Computed values

Mn₃Fe₂Si₃ (space group P6₃/mcm), nickel at the manganese position, on 1 of 12 sublattice sites | HSE | density of states within about 0.4 eV of the Fermi energy 0.262 states/eV per atom | spin polarization near E_F -26.23 % | total spin moment m_s of the cell 51.5 Bohr magnetons | largest atomic spin magnetic moment 3.450 Bohr magnetons
SrIrCoB₂ (space group I-4m2), (100) surface plane, film thickness 7.5 Å | HSE12s | computed bandgap energy 0.0 eV
KNi₂Sb₂P₂ (space group Immm), (100) surface plane, film thickness 12.6 Å | r²SCAN | E_surf 0.8 J/m2
Ca8Ga2Si (space group C2/m), (100) surface, 8.5 Å film | BEEF-vdW | computed bandgap energy 0.0 eV
Sc4BiSb2 (space group I-42d), neutral Sc interstitial, 28-atom cell, from the pure elements | LDA (remark: doubtful: it includes the strain energy of another functional's geometry) | defect formation energy 1.6 eV
Fe₅CoPt₄ (space group Pmmm) | EAM (force field) | cell volume per atom 13 Å3/atom
ordered Hf₀.₅Ti₀.₅GeO₄ (space group Cm), neutral germanium self-interstitial, 36-atom simulation cell | DD-PBE0 | computed largest gap near E_F 2.790 eV | computed occupied-unoccupied gap 2.790 eV | total spin moment m_s of the cell 2 Bohr magnetons | largest atomic spin magnetic moment 0.724 Bohr magnetons
Ti₄Nb₄Zn (space group I4/mmm) | PET-MAD-S 1.6 (machine-learned potential) | G_H 31.42 GPa | polycrystalline Young's modulus (Hill) 86.80 GPa | elastic stiffness constant C11 153.9 GPa | elastic stiffness constant C12 101.7 GPa | elastic stiffness constant C13 107.8 GPa | elastic stiffness constant C33 156.9 GPa
Fe₂Hf₃Si₄ (space group C2/m), (010) surface plane, film thickness 5.8 Å | GGA-PBEsol | density of states within about 0.2 eV of the Fermi energy 0.837 states/eV per atom | spin polarization near E_F 2.58 % | largest atomic spin magnetic moment 1.378 Bohr magnetons
YPo (space group Fm-3m) | r²SCAN | cell volume per atom 32 Å3/atom; vs measured: volume = 30.53 Å³/atom (diffraction)
NbPt₃ (space group I4/mmm), palladium at the platinum position (site 1 of 2), doped with 3.7% palladium | GGA-PBEsol | density of states within about 0.4 eV of the Fermi energy 0.551 states/eV per atom
ScPdGa4 (space group P21/m) | GGA-PBEsol | density of states within about 0.4 eV of the Fermi energy 0.302 states/eV per atom
Pd₃Ni (space group P6₃/mmc) | GGA-PBEsol | density of states within about 0.2 eV of the Fermi energy 1.890 states/eV per atom | spin polarization near E_F -64.47 % | largest atomic spin magnetic moment 0.942 Bohr magnetons
ordered Cu₃Ta₀.₅Nb₀.₅Se₄ (space group I-4m2) | r²SCAN | a 8.011 Å | length of lattice vector c 11.33 Å
ScCu₂InO₄ (space group C2/m), cadmium at the scandium position, on 1 of 4 sublattice sites | GGA-PBEsol | total spin moment m_s of the cell 1 Bohr magnetons | largest atomic spin magnetic moment 0.129 Bohr magnetons
Ti₂AgAl₃ (space group Cmmm), (010) surface plane, film thickness 18.6 Å | HSE (remark: doubtful: it includes the strain energy of another functional's geometry) | E_surf 2.0 J/m2
Ca2Pt2Ge (space group Fdd2), (100) surface, 7.3 Å film | r²SCAN | computed bandgap energy 0.0 eV
Zr2Rh25 (space group Immm), close pair | GGA-PBEsol | density of states within about 0.4 eV of the Fermi energy 1.232 states/eV per atom
Hg₂ZnO₃ (space group Cmc2₁), (100) surface plane, film thickness 15.8 Å | HSE | ionization potential 5.8 eV
Ca₂AgGaN (space group P2₁/m), (001) surface plane, film thickness 7.4 Å | HSE12s | density of states within about 0.2 eV of the Fermi energy 0.259 states/eV per atom
SrRh₂SiGe (space group I4mm), lead at the germanium position, on 1 of 5 sublattice sites | GGA-PBEsol | density of states within about 0.4 eV of the Fermi energy 0.357 states/eV per atom
La₃Rh₂Ag₂Ge₄ (space group Immm), platinum at the silver position, on 1 of 6 sublattice sites | HSE | substitution energy E_sub -1.9 eV
Pd₅HgP (space group P4/mmm), gold at the mercury position, on 1 of 4 sublattice sites | r²SCAN | a 3.942 Å | length of lattice vector c 7.013 Å | average bond length at the dopant site (12 nearest neighbors) 2.844 Å | lattice volume change on a per-atom basis -0.529 %
PdIn₂ (space group Fddd), (010) surface plane, film thickness 12.3 Å | r²SCAN | work function φ 4.1 eV